Simulation summary

According to DFT-r2SCAN, a Zn atom occupying a Ga lattice site in indium gallium aluminum phosphide (In3GaAl4P8) (P3m1, no. 156) (1/4 substitution) has a lattice constant a of 3.964 Å, a c-axis length of 26.27 Å, a mean distance between the dopant and its 4 nearest neighbours of 2.397 Å and a volume change per atom of -0.221 %.

According to DFT-HSE06, BeAg2I4 (I-42m) has a lattice constant a of 6.601 Å and a c-axis length of 11.67 Å.

According to DFT-r2SCAN, a Na atom occupying an Y lattice site (15-fold site) in Mn5Si3-type Y5Si3 (1/20 substitution) has a lattice constant a of 8.430 Å, a c-axis length of 6.457 Å, a mean distance between the dopant and its 15 nearest neighbours of 3.528 Å and a volume change per atom of 0.259 %.

According to DFT-r2SCAN, a Sb atom occupying an As lattice site in In6N2P3As (Cm, no. 8) (1/4 substitution) has a lattice constant a of 6.878 Å, a b-axis lattice constant of 12.00 Å, a c-axis length of 6.905 Å, a mean distance between the dopant and its 4 nearest neighbours of 2.791 Å and a volume change per atom of 0.816 %.

According to DFT-r2SCAN, vanadium antimonide (V5Sb4) (I4/m, no. 87) has a lattice constant a of 9.823 Å, a c-axis length of 3.466 Å, a ρ_calc of 7.365 g/cm3, a mean distance to the closest neighbouring atom of 2.671 Å and a minimum distance between any two atoms of 2.665 Å. Experiment gives V5Sb4 (I4/m) a = 9.81, c = 3.5 Å (Ti5Te4 type).

According to DFT-r2SCAN, ordered Ga0.4Al0.6N (I-4m2, no. 119) has a lattice constant a of 3.129 Å and a c-axis length of 22.07 Å.

At the DFT-r2SCAN level, a Lu atom occupying a La lattice site in orthorhombic perovskite InLaO3 (1/8 substitution) shows a lattice constant a of 5.927 Å, a b-axis lattice constant of 8.236 Å, a c-axis length of 5.696 Å, a mean distance between the dopant and its 8 nearest neighbours of 2.520 Å and a volume change per atom of -1.234 %.

At the DFT-r2SCAN level, a Sb atom occupying an Al lattice site in AlTa2C MAX phase (P6_3/mmc, no. 194) (1/8 substitution) shows a lattice constant a of 3.095 Å, a c-axis length of 13.91 Å, a mean distance between the dopant and its 12 nearest neighbours of 2.987 Å and a volume change per atom of 0.978 %.

According to DFT-r2SCAN, a Bi atom occupying a Sb lattice site (11-fold site) in titanium ruthenium antimonide (Ti2Ru3Sb2) (R3m, no. 160) (1/14 substitution) has a lattice constant a of 4.379 Å, a c-axis length of 21.32 Å, a mean distance between the dopant and its 11 nearest neighbours of 2.932 Å and a volume change per atom of 0.412 %.

At the DFT-r2SCAN level, Y substituting for Sr in SrCa3O4 (Pm-3m) (1 in 8) shows a lattice constant a of 4.885 Å, a mean distance between the dopant and its 6 nearest neighbours of 2.310 Å and a volume change per atom of -0.989 %.

At the r2SCAN+D3(BJ) level, Sn2Hf2S3Se5 (P3m1, no. 156) shows a lattice constant a of 3.736 Å and a c-axis length of 24.47 Å.

At the DFT-r2SCAN level, W4Nb2C3N3 (P3m1, no. 156) shows a lattice constant a of 2.930 Å and a c-axis length of 17.18 Å.

At the DFT-r2SCAN level, CaSnO3 (R-3) shows a lattice constant a of 5.516 Å and a c-axis length of 15.34 Å. In experiments on it, a = 5.487, c = 15.287 Å (diffraction).

According to DFT-r2SCAN, the Y-Mn-Ni compound YMnNi4 (F-43m, no. 216) has a lattice constant a of 6.888 Å. In experiments on YMnNi4 (F-43m), a = 6.972 Å (polycrystal, Debye-Scherrer X-ray diffraction).

According to DFT-r2SCAN, a W atom occupying a Ta lattice site (14-fold site) in Ta-Cu compound Ta3Cu2 (I4/mmm, no. 139) (with 6.67% tungsten) has a lattice constant a of 3.257 Å, a c-axis length of 14.58 Å, a mean distance between the dopant and its 14 nearest neighbours of 2.952 Å and a volume change per atom of -0.657 %.

At the DFT-PBEsol level, Te substituting for Cu in CuBC4N4 (P-43m) (1 in 4) shows a lattice constant a of 5.500 Å, a mean distance between the dopant and its 4 nearest neighbours of 2.620 Å and a volume change per atom of 7.277 %.